Simulation summary

langasite-type Sr₃Ga₃TaSi₂O₁₄
functional: r2SCANh
ion-clamped dielectric constant: 3.12

Rb2CuVS4 in Fddd
functional: vdW-DF3-opt2
atomic volume: 25.6 A^3/atom
experiment: volume 26.55 Å³/atom (293 K, diffraction)

tetragonal Mn₂B in No. 140
functional: BEEF-vdW
atomic volume: 9.0 A^3/atom
experiment: volume 9.29 Å³/atom (diffraction)

TbPO₄ in No. 141, based on the r²SCAN-rVV10 crystal structure
functional: r2SCAN meta-GGA
ion-clamped dielectric constant: 3.14